DFT results

GGA-PBEsol gives the (110) face of gallium arsenide (GaAs) (t_film = 6.0 Å) an electron affinity of 4.9 eV. Experimentally, it has an electron affinity of 4.07 eV (single crystal, (110) face, photoelectric threshold minus gap).
GGA-PBEsol gives the (010) face of orthorhombic CoNiSi2 in Pmn2_1 (t_film = 10.3 Å) a work function of 5.0 eV.
HSE06 predicts that a neutral V-on-W antisite in WVS4 in Amm2 (under -3% of biaxial strain in the (10-10) plane, 24-atom cell) has a net spin moment of the cell of 4.759 μB and a largest spin moment on one atom of 0.963 μB.
PET-MAD-S 1.6 (machine-learned potential) gives CaMg2AsN in C2/m a volume of 21 Å³ per atom.
WC gives the (111) face of AuCu3-type MgPd3 (t_film = 6.8 Å) (remark: doubtful: it includes the strain energy of another functional's geometry) a surface energy of 1.5 J/m².
HSE06 predicts that the (110) face of B1 lead sulfide (t_film = 18.8 Å) has an ionization potential of 4.5 eV. In the lab, PbS (Fm-3m) shows an ionisation energy of 5 eV (photoemission threshold).
MACE-MPA-0 (machine-learned potential) gives the (100) face of orthorhombic Ni3Sn in Pmmn (t_film = 4.3 Å) a surface energy of 1.3 J/m².
r²SCAN predicts that the (11-20) face of hexagonal cobalt(II) selenide (CoSe) in P6_3/mmc (t_film = 5.3 Å) (remark: doubtful: it includes the strain energy of another functional's geometry) has a surface energy of 0.6 J/m².
PBE0 gives the (100) face of monoclinic Ag2CeYSe4 in C2/m (t_film = 12.3 Å) a calculated band gap of 3.1 eV.
HSE06@PBE predicts that the (10-10) face of wurtzite SiGe in P6_3mc (6.8 Å thick hydrogen-passivated film) (remark: doubtful: the k-mesh, or the interpolation on it, may be too coarse) has an electron affinity of 3.2 eV.
GGA-PBEsol gives the (11-20) face of AlB2-type ThAl2 (t_film = 4.4 Å) a calculated band gap of 0.0 eV.
GGA-PBEsol predicts that the (11-20) face of trigonal InGaN2 in P3m1 (t_film = 6.7 Å) has a surface energy of 1.4 J/m².
GGA-PBEsol predicts that the (010) face of orthorhombic SnSi2Ge3 in Imm2 (18.2 Å thick hydrogen-passivated film) has an electron affinity of 3.7 eV.
GGA-PBEsol predicts that the (100) face of orthorhombic hafnium oxide (HfO2) in Pca2_1 (t_film = 10.4 Å) has a calculated band gap of 4.1 eV. When bulk HfO2 (monoclinic, P21/c) is measured, the band gap is 5.54 eV (single crystal, optical measurement quoted from earlier work).
GGA-PBE gives monoclinic BaPbSO5 in Cm a mean electron mass of 0.81 electron masses.
r²SCAN predicts that a neutral strontium vacancy in tetragonal SrAuSi3 in I4mm (periodic cell with 25 atoms) has a density of states within about 0.4 eV of the Fermi level of 0.309 states/eV per atom.
MACE-MPA-0 (machine-learned potential) predicts that Cs2TeI6 in Fm-3m has a volume of 50 Å³ per atom.
vdW-DF-cx predicts that a neutral tin vacancy in rhombohedral Mg2SnGeO6 in R3 (40-atom cell, chemical potentials of the pure elements) (remark: doubtful: it includes the strain energy of another functional's geometry) has a defect formation energy of 10.3 eV.
GGA-PBEsol predicts that Na2CrO4 in Cmcm has a calculated band gap of 2.7 eV.
MACE-MPA-0 (machine-learned potential) gives trigonal Si3Ge2Sn in P3m1 a shear modulus (Hill average) of 32.09 GPa, a Young's modulus (Hill average) of 83.32 GPa, an elastic constant C11 of 115.1 GPa, an elastic constant C12 of 48.92 GPa, an elastic constant C13 of 41.86 GPa and an elastic constant C33 of 124.8 GPa.
GGA-PBEsol predicts that monoclinic Mg3Cd2ZnSe6 in Cm has an energy of formation of -0.9 eV per atom.
PET-OMat-S (machine-learned potential) gives tetragonal MnFeNi4Pt2 in I4/mmm a shear modulus (Hill average) of 94.77 GPa, a Young's modulus (Hill average) of 240.2 GPa, a highest zone-centre vibration of the computed cell of 270.5 cm⁻¹, an energy of mixing from MnFeNi6 and MnFePt6 in the Fm-3m structure of -43.73 meV/atom, a Poisson's ratio (Hill average) of 0.267 and a longitudinal speed of sound in a polycrystal of 4.946 km/s.
GGA-PBEsol gives a slab cut parallel to the (111) plane of silver (Ag) (approx. thickness 10 Å, Al instead of the outermost Ag) a work function of 4.3 eV.
GGA-PBE gives the (11-20) face of hexagonal TaMoC2 in P-6m2 (t_film = 8.9 Å) a density of states within about 0.2 eV of the Fermi level of 0.549 states/eV per atom.
GGA-PBE gives the (001) face of B33 HfNi (t_film = 10.2 Å) a mean distance to the nearest neighbour of 2.585 Å, a distance between the film's outermost nuclei of 8.025 Å and a shortest distance between two atoms of 2.550 Å.
GGA-PBE gives the (11-20) face of w-boron nitride (t_film = 5.1 Å) a calculated smallest direct gap of 3.929 eV. When BN (hexagonal layered, P63/mmc) is measured, the smallest direct gap is 6.36 eV (film, 300 K, photocurrent excitation spectroscopy).
PET-OMat-S (machine-learned potential) gives GaAl3P4 in Cc a volume of 21 Å³ per atom.
GGA-PBEsol predicts that C substituting for N (site 2 of 2) in a sheet of ScNbN2Br2 (12.5% C) (remark: doubtful: the moment doesn't fit the electron count, so bands are partly filled on this k-mesh) has a net spin moment of the cell of 0.556 μB and a largest spin moment on one atom of 0.137 μB.
r²SCAN+rVV10 predicts that Bi substituting for S (next to 3 Ti) in TiSnS4 in P-3m1 (under -1.2% of biaxial strain in the (0001) plane, 1 in 16) (remark: doubtful: it includes the strain energy of another functional's geometry) has a substitution energy of 2.6 eV.
BLYP predicts that C substituting for N (site 4 of 4) in YSc2N3 in P2/m (1 in 12) has a calculated gap between filled and empty levels of 0.000 eV.
GGA-PBE predicts that the (100) surface of HfSi2 in Fddd (5.0 Å film) has a work function of 3.7 eV. In the lab, HfSi2 (Cmcm) shows a work function of 4.51 eV (298 K).
GGA-PBE gives a neutral strontium vacancy in cubic Laves phase SrPd2 (24-atom simulation cell, Pd-rich chemical potentials) (remark: doubtful: it includes the strain energy of another functional's geometry) a defect formation energy of -0.4 eV.